[r²SCAN] Ba1 Mg11 Zn1 in C2/m, monoclinic: bulk modulus = 36 GPa
[r²SCAN] Ag3 Ba2 Ga4 Zn1 in P-4m2, tetragonal: mean Bader basin volume (Ba) = 26.6 Å³, mean Bader basin volume (Ag) = 24.4 Å³, mean Bader basin volume (Zn) = 19.7 Å³, mean Bader basin volume (Ga) = 21.4 Å³
[r2SCAN + SOC] Cl2 F4 Ge1 Rb2 in C2/m, monoclinic: r2SCAN gap with the coupling = 5.21 eV
[r2SCAN shifted to the HSE06 gap] Pb5ZrTi4O15 in Cmm2: refractive index at long wavelengths = 2.34, electronic permittivity = 5.50, refractive index at 589 nm = 2.43, birefringence at long wavelengths = 0.009, birefringence at 589 nm = 0.003, Abbe number = 23 [experimental value: PbZr0.2Ti0.8O3 (alloy, P4mm): refractive index 2.607 (film, at 633 nm, prism coupling)]
[r²SCAN] Ba(O2)2 in P21/c: elastic constant (C46) = 1.9 GPa
[r2SCAN+rVV10 shifted to the HSE06 gap] Ba2OSe in Cmc21: refractive index at 589 nm (along a) = 2.14, refractive index at 589 nm (along b) = 2.19, refractive index at 589 nm (along c) = 2.12
[r²SCAN] Au1 Mn4 S8 in F-43m, cubic: nearest neighbours (Mn–S) = 2.36 Å, nearest neighbours (Au–S) = 2.39 Å
[r²SCAN] Cu1 Mg3 Pt12 in P4/mmm, tetragonal: field gradient Vzz (Cu) = -0.12 ×10²¹ V/m², field gradient's asymmetry (Cu) = 0.00, quadrupole coupling size (Cu) = 0.629 MHz, highest NQR line (Cu) = 0.315 MHz